## Ag2ZnSiTe4 in I-4, temperature: 600, bands: hse06, carriers: electrons, doping: 19
strained cells' levels (r2SCAN, without spin-orbit coupling) results
electrons' deformation potential: 5.7 eV

## Ti3GeN in Cmcm
r2SCAN results
volume: 13.4 Å³ per atom

## beta-MoB in Cmcm, spin-orbit: if heavy
anisotropic Eliashberg theory in r2SCAN results
superconducting temperature by anisotropic Eliashberg theory in r2SCAN, with any correction for spin-orbit coupling: 4.8 K

## silver copper oxide AgCuO2 in R-3m
r2SCAN+U results
formation energy: -0.50 eV per atom

## CuBS2 in R3c, (01-12)-oriented surface
r2SCAN results
remark: perhaps lowered by a distortion
surface energy: 0.08 J/m²

## Cs3Al3OSe4S in P-1
r2SCAN results
electronic permittivity by r2SCAN: 3.33

## kyawthuite (bismuth antimonate), gap: G0W0
MPB, on r2SCAN+rVV10 with the gap of G₀W₀@r2SCAN results
shortest wavelength at which a waveguide's dispersion is anomalous: 574 nm

## niobium vanadium oxide Nb6V3O11 in P-3m1
HSE06, on the structure from r2SCAN+U, of the electrons alone, at long wavelengths results
refractive index: 2.885
birefringence: 0.009

## PrAuAl intermetallic in Pnma
r2SCAN results
bulk modulus: 84 GPa

## alpha-V2O5 in Pmmn
r2SCAN+U results
density: 3.38 g/cm³
energy above competing phases: 11 meV/atom
experiment: density 3.357 g/cm³ (rhombic, 291 K)

## orthorhombic zinc germanium nitride in Pna21
DD-RSH-CAM with spin-orbit coupling results
calculated band gap: 3.81 eV
experiment: band gap 3.2 eV

## CuCrO2 in R-3m
r2SCAN results
largest atomic moment: 2.41 μB
magnetisation: 0.00 T
lead of parallel spins over the best other order: -17 meV per magnetic atom
experiment: ordered moment 2.8 μB (for Cr, give or take 0.2, the largest moment of an elliptical helix, at 5 K, by neutron diffraction, on a single crystal)